Calculated properties

Calculations on ordered Ba$_{0.5}$Sr$_{0.5}$Ga in #123 with PBEsol+D3(BJ) yield a density of states within about 0.2 eV of the Fermi level of 0.648 states/eV per atom and a mean Fermi velocity of 5.089 10⁵ m/s. With EV93, we obtain for ZnV$_{2}$O$_{6}$ in #38 (+2% biaxial (001) strain at constant perpendicular cell length) a calculated smallest direct gap of 1.832 eV. As measured, unstrained ZnV2O6 (C2/m) has a smallest direct gap of 2.6 eV (powder, diffuse reflectance).